S (space group P3221), under biaxial strain of +0.75% in the (0001) plane | PBEsol+D3 | average volume per atom 21.9 Å³/atom; vs measured: unstrained S (Fddd): volume 25.76 Å³/atom (298 K, diffraction)